Calculated properties

Task: estimate the DFT-r2SCAN result for a (221) slab of Ho3GaS6 (holmium gallium sulfide) (Cmc21).
Answer: surface energy 0.6 J/m2

Q: What does r2SCAN+rVV10 give for ZnGa2GeN4 (I-42m)?
A: The density is 6.12 g/cm³, the energy above competing phases is 5 meV/atom and the cohesive energy is 4.40 eV/atom.

Task: estimate the r2SCAN+rVV10 result for Sr2ZnAsN (P4/mmm).
Answer: volume 21 Å³/atom

Q: What does DFT-r2SCAN give for a (110) slab of ScFe4Si2 (scandium iron silicide) (Pnnm)?
A: The surface energy is 2.1 J/m2.

Task: estimate the r2SCAN+U result for the Mg24Zn4Ni3GeO32 (100) surface (I4/mmm).
Answer: surface energy 1.0 J/m2

Q: What does DFT-r2SCAN give for Sc2FeIr5B2 (P4/mbm)?
A: The volume is 13 Å³/atom.
Experimentally, it has a volume of 13.30 Å³/atom (diffraction).

Task: estimate the DFT-r2SCAN result for a (-111) slab of Y24Al7RhO48 (yttrium aluminum rhodium oxide) (P1).
Answer: surface energy 1.1 J/m2

Q: What does r2SCAN+rVV10 give for Ti3N (R-3c)?
A: The bulk modulus is 170 GPa.